First-principles data

Within ωB97M-V//r²SCAN+rVV10, the etch step (*N)2Si(OH)2 + H2O(g) → (*N)Si(OH)3 + *NH (H2O breaking the Si-N back bond; once the site has reacted with 1 H2O; the site also has a dative bond to *NH2) on β-Si<sub>3</sub>N<sub>4</sub>(0001) terminated with 6.0 NH<sub>2</sub>/nm² and 6.0 NH/nm² (cell area 1.50 nm²) (remark: not checked against measurements) is found to have an energy of adsorption before the reaction step (negative if bound) of -0.55 eV. Within rev-vdW-DF2//r²SCAN+rVV10, MoCl5 adsorbed on a full inhibitor layer of benzotriazole (bound by benzotriazole → C6H5N3*; 2.0 per nm²) on pristine Mo(110) (supercell area of 1.54 nm²) (remark: not checked against measurements; the inhibitors move aside, over an unknown barrier) is found to have a molecular adsorption energy (negative if bound) of -3.14 eV. Sb-substituted polar orthorhombic ZrO<sub>2</sub> with Sb on 12.5% of cation sites and 3.12% of the O sites vacant to compensate it (fully relaxed, single Zr<sub>28</sub>Sb<sub>4</sub>O<sub>62</sub> SQS) was studied in DFT-LDA (remark: not checked against measurements), where its calculated energy band gap (counting any defect levels) equals 2.1 eV. Within r²SCAN on HSE06 geometries, the O–O complex (O<sub>i</sub>–O<sub>i</sub>) in low quartz (silicon dioxide) (charge 0, spin 1, about C1 symmetry, nucleus: O with 1 O at 1.20 Å, part of the defect and with the most spin) is found to have a nuclear quadrupole coupling constant of ¹⁷O of -8.72 MHz and a ∫(ρ↑ − ρ↓) dV over the atom's Voronoi cell of 0.988 electrons. the O<sub>2</sub> interstitial in amorphous In-Zn oxide with a cation ratio of In:Zn = 5:1 (E<sub>F</sub> = E<sub>CBM</sub>, with respect to O<sub>2</sub>(g), site bordering a void, geometry at charge 0: spin-triplet O<sub>2</sub>, both O atoms without metal bonds) was studied in HSE06 (relaxed in HSE06) (remark: a learned potential made the glass; not checked against measurements, and a related check on crystals missed; without dispersion; one site in one model), where its formation energy of the defect in the 0 charge state equals 0.65 eV and its formation energy of the defect in the -1 charge state equals 0.61 eV. antipolar orthorhombic (Pbca) HfO<sub>2</sub> with Ca on 3.12% of cation sites, compensating vacancies on 1.56% and uncompensated vacancies on 1.56% of O sites (fully relaxed, single Hf<sub>31</sub>CaO<sub>62</sub> SQS) was studied in DFT-LDA (remark: not checked against measurements), where its minimum pseudocubic lattice parameter equals 4.949 Å, its intermediate pseudocubic lattice constant equals 5.013 Å and its largest of the three pseudocubic cell lengths equals 5.176 Å. Within RPA+rSE@PBEsol//r²SCAN+rVV10, NH3 adsorbed on hydroxylated monoclinic HfO2(001), with 7.6 bridging OH per nm² (coverage 0.95 per nm², intact) (remark: not checked against measurements) is found to have an adsorption energy (negative if bound) of -1.19 eV. the gas-phase reaction AsH2(tBu) + H2O → AsH2(OH) + isobutane was studied in transition-state theory on PBE0-D3(BJ) (remark: not checked against measurements; the barrier from the reactants' complex may be much higher), where its log10(k<sub>obs</sub>/s⁻¹) under pseudo-first-order conditions, 100 Pa co-reactant, 200 °C equals -25.2, its log10(k<sub>obs</sub>/s⁻¹) under pseudo-first-order conditions, 100 Pa co-reactant, 300 °C equals -20.3 and its log10(k<sub>obs</sub>/s⁻¹) under pseudo-first-order conditions, 100 Pa co-reactant, 400 °C equals -16.9. Within DD-PBE0 + transition-state theory with r²SCAN prefactors, interstitial H in loosely packed, low-density amorphous InGaZnO<sub>4</sub> (5.53 g/cm³) (N = 168 atoms, sample 8) (remark: a learned potential made the glass; the activation energy is too high, to judge by measurements) is found to have a common logarithm of the defect's diffusion coefficient in cm² s⁻¹, charge state +1, 100 °C of -20.5, a common logarithm of the defect's diffusion coefficient in cm² s⁻¹, charge state +1, 200 °C of -16.3, a common logarithm of the defect's diffusion coefficient in cm² s⁻¹, charge state +1, 300 °C of -13.6 and a common logarithm of the defect's diffusion coefficient in cm² s⁻¹, charge state +1, 400 °C of -11.7. Within r²SCAN+rVV10//rev-vdW-DF2, the CH<sub>2</sub>CH<sub>2</sub>CH<sub>2</sub>CH<sub>2</sub>CHCH ring adsorbed on Ru(10-11) (remark: the same calculation in rev-vdW-DF2 missed its lab check) is found to have an adsorption energy E<sub>ads</sub> (negative = bound) of -2.01 eV and a ΔE<sub>form</sub> (ref. CH<sub>4</sub>(g) and H<sub>2</sub>(g)) of 3.91 eV. In experiments on PdSc (Pm-3m), a = 3.283 Å (experimental lattice constant quoted from earlier work). Within RPBE, CsCl-type PdSc is found to have a unit-cell parameter a of 3.3479 Å. Within ωB97M-V//ωB97X-D3(BJ), gaseous MoCl2(NCMe)⁺ (rearranged, cation of: (acetonitrile)dichloromolybdenum) is found to have a lowest-energy spin multiplicity of 4. the reactant complex of the gas-phase reaction Hf(CH3O)(MeCp)2(CH3) + SiH3NHSiH3 → Hf(N(SiH3)2)(MeCp)2(CH3) + CH3OH (singlet; second reactant: a molecular model of an imide bridge; surface modeled: silicon nitride) was studied in ωB97M-V//ωB97X-D3(BJ) (remark: not checked against measurements), where its H<sub>rel</sub> (298 K, separated reactants as zero) equals -33.1 kJ/mol. Within ωB97X-D3(BJ), gaseous TiCl⁺ (triplet, cation of: titanium monochloride) is found to have a titanium–chlorine distance of 2.174 Å. Within HSE06 hybrid DFT, interstitial Co in diamond cubic Si (Fd-3m) (charge +1, spin 1, about Td symmetry, nucleus: Co with 10 Si at 2.42 to 2.74 Å, part of the defect and with the most spin) (remark: not checked against measurements) is found to have an e²Qq/h (⁵⁹Co) of 0.00 MHz. Within PBEsol on HSE06 geometries, a Ga-on-As antisite in zinc-blende gallium(III) arsenide (charge +1, spin 3/2, about Td symmetry, nucleus: Ga with 3 As at 2.44 Å and 1 Ga at 2.56 Å, 2.56 Å from the atom with the most spin, mean of 4 alike) (remark: the ground state is unsure) is found to have a ∫(ρ↑ − ρ↓) dV over the atom's Voronoi cell of 0.172 electrons. Within RPBE, a cluster of 4 Ir atoms on the clean β-Mo<sub>2</sub>N(001) surface (adsorption only, no surface reaction) (remark: the same calculation in r2SCAN+rVV10 missed its lab check; rests on an intact structure that is metastable against reacting with the surface) is found to have an energy of the heaped or upright form less the flat-lying form of 0.19 eV. layered hexagonal (held flat) GaN with Y on 8.33% of the cation sites (clamped to the wurtzite phase's (0001) plane at -3% biaxial strain, one quasi-random Ga44Y4N48 cell) was studied in GGA-PBEsol (remark: not checked against measurements), where its a lattice parameter equals 3.139 Å and its cell length c equals 5.854 Å. Within ωB97X-D3(BJ), the reactant complex of the gas-phase reaction Si(CH3)3(NHSi(CH3)3) + SiF(OH)(OSiH3)2 → Si(CH3)3(OSiF(OSiH3)2) + Si(CH3)3(NH2) (singlet; second reactant: a molecular model of a silanol beside a fluoride; surface modeled: silica) is found to have a scissile Si–N bond distance of 1.76 Å, a Mayer bond order (MBO) of the Si–N bond cleaved during the reaction of 0.97, a scissile H–O bond distance of 0.99 Å, a Mayer bond order (MBO) of the H–O bond cleaved during the reaction of 0.85, a r_Si–O (bond formed during the reaction) of 3.55 Å and a Mayer bond order (MBO) of the Si–O bond created during the reaction of 0.03. w-GaN:La with La at 33.3% of cation sites ((0001)-oriented film at -1% biaxial strain, single Ga<sub>32</sub>La<sub>16</sub>N<sub>48</sub> special quasirandom structure) was studied in r2SCAN meta-GGA (remark: not checked against measurements), where its thickness coupling coefficient kt² equals 1.0 %. An O atom (neighbours Zn at 1.98 Å (which has 4 O), Zn at 2.00 Å (4 O), In at 2.09 Å (5 O), Zn at 2.16 Å (5 O); 2.48 Å from the defect) at interstitial H (charge -1; as H on metal; nearest metals Zn at 1.5 Å, Zn at 1.9 Å, Zn at 2.3 Å, In at 2.7 Å and Zn at 3.3 Å) in amorphous multicomponent oxide with In, Ga and Zn cations in a mole ratio of 2:1:2 was studied in r²SCAN ΔSCF (remark: not checked against measurements; a learned potential made the glass; usually not the lowest form at this charge; includes a lasting rearrangement of the glass; without the cell's charged background, about 0.2 eV higher per unit of positive charge), where its O 1s core-level binding energy shift relative to the O average in the defect-free film equals -0.64 eV. Within r2SCAN meta-GGA, antipolar orthorhombic (Pbca) ZrO2 with Y on 6.25% of the cation sites and compensating vacancies on 1.56% of the O sites (clamped to the polar phase's (001) plane at -2% biaxial strain, in its own lowest orientation, one quasi-random Zr30Y2O63 cell) (remark: not checked against measurements) is found to have a minimum pseudocubic lattice parameter of 4.986 Å, an intermediate pseudocubic lattice constant of 5.190 Å and a largest of the three pseudocubic cell lengths of 5.293 Å. The reaction Mg* + 2 F* + 2 HNMe2(g) → Mg vacancy + Mg(NMe2)2(g) + 2 HF(g) at a top Mg atom (originally bonded to 5 F) on MgF<sub>2</sub> surface with (110) orientation (cell area 1.58 nm²) was studied in r²SCAN+rVV10 (remark: this method missed its lab check on which materials etch), where its total reaction energy per atom removed equals 9.12 eV. gaseous MoO2Br (name: bromodioxomolybdenum) was studied in PBE0-D3(BJ)//ωB97X-D3(BJ) (remark: not checked against measurements; a ground state's spin is unsure), where its EA_ad equals 2.55 eV and its VDE of the anion equals 2.91 eV.